{"formula": "SiZn3", "sg": "Cmmm", "xc": "BEEF-vdW", "mean atomic volume [Å³/atom]": 15.6}
{"formula": "hexagonal LiO", "sg": "P63/mmc", "case": "-0.8% biaxial strain in the (0001) plane", "xc": "PET-OMat-S (machine-learned potential)", "mean atomic volume [Å³/atom]": 8.1, "measured": "unstrained LiO (P63/mmc): volume 8.37 Å³/atom (diffraction)"}
{"formula": "CaLi2S4Si", "sg": "I-42m", "xc": "DFT (PBEsol)", "mean atomic volume [Å³/atom]": 18.8}
{"formula": "Al2As5Ga2In", "sg": "Cm", "xc": "r2SCAN meta-GGA", "mean atomic volume [Å³/atom]": 23.8}
{"formula": "Ga2MoRh3", "sg": "P4/mmm", "xc": "r2SCAN meta-GGA", "mean atomic volume [Å³/atom]": 13.8}
{"formula": "LiO8", "sg": "F222", "xc": "rVV10", "mean atomic volume [Å³/atom]": 10.1}
{"formula": "Al3GaPSb3", "sg": "R3m", "xc": "OFR2", "mean atomic volume [Å³/atom]": 26.8}
{"formula": "CuO3Sr2", "sg": "Immm", "case": "ε_biax = +1.2% in the (001) plane", "xc": "DFT (PBEsol)", "mean atomic volume [Å³/atom]": 14.4, "measured": "unstrained CuO3Sr2 (Immm): volume 14.54 Å³/atom (diffraction)"}
{"formula": "CuF3", "sg": "C2/m", "case": "ε_biax = -2.4% in the (001) plane", "xc": "r²SCAN+D3(BJ)", "mean atomic volume [Å³/atom]": 11.6}
{"formula": "S2Ti", "sg": "I4/m", "xc": "PET-OMat-S (machine-learned potential)", "mean atomic volume [Å³/atom]": 22.6, "measured": "S2Ti (C2/m): volume 39.12 Å³/atom (diffraction)"}
{"formula": "PtSiTi", "sg": "F-43m", "xc": "AM05", "mean atomic volume [Å³/atom]": 16.5}
{"formula": "BaLaSi2Zn2", "sg": "P-3m1", "xc": "DFT (PBEsol)", "mean atomic volume [Å³/atom]": 23.7}
{"formula": "AgCuGa2Se4", "sg": "I-4", "case": "at 6 GPa", "xc": "HISS", "mean atomic volume [Å³/atom]": 21.5}
{"formula": "IrTi", "sg": "Cmcm", "xc": "vdW-DF-C09", "mean atomic volume [Å³/atom]": 14.7, "measured": "IrTi (P4/mmm): volume 14.74 Å³/atom (diffraction)"}
{"formula": "Nb4Ta3", "sg": "I4/mmm", "case": "ε_biax = -1.5% in the (110) plane", "xc": "HSE06 hybrid DFT", "mean atomic volume [Å³/atom]": 17.7}
{"formula": "hexagonal WC", "sg": "P-6m2", "case": "-1.5% biaxial strain in the (11-20) plane", "xc": "HSE06 hybrid DFT", "mean atomic volume [Å³/atom]": 10.1, "measured": "unstrained WC (P-6m2): volume 10.32 Å³/atom (diffraction)"}
{"formula": "Hf2IrNi3", "sg": "R-3m", "xc": "r2SCAN meta-GGA", "mean atomic volume [Å³/atom]": 14.3}
{"formula": "moissanite-6H (CSi)", "case": "ε_biax = +1% in the (10-10) plane", "xc": "r2SCAN meta-GGA", "mean atomic volume [Å³/atom]": 10.5, "measured": "unstrained CSi (6-layer polytype, P63mc): volume 10.36 Å³/atom (diffraction)"}
{"formula": "AgCu2PS4", "sg": "Pmn21", "xc": "r2SCAN meta-GGA", "mean atomic volume [Å³/atom]": 18.5}
{"formula": "Cd2Hg2MgS5", "sg": "R3m", "xc": "r2SCAN meta-GGA", "mean atomic volume [Å³/atom]": 25.1}
{"formula": "stannite-type Cu2HgSnTe4", "case": "ε_biax = +0.75% in the (001) plane", "xc": "HSE06 hybrid DFT", "mean atomic volume [Å³/atom]": 30.6}
{"formula": "CaGe4Mn4Sr", "sg": "Cmmm", "xc": "DFT (PBEsol)", "mean atomic volume [Å³/atom]": 17.4}
{"formula": "Au4InSc", "sg": "Cmmm", "xc": "r2SCAN meta-GGA", "mean atomic volume [Å³/atom]": 18.5}
{"formula": "CdCl6Na2Pb", "sg": "R3", "case": "uniaxially strained by +0.5% along [1-100]", "xc": "PBEsol+D3", "mean atomic volume [Å³/atom]": 24.9}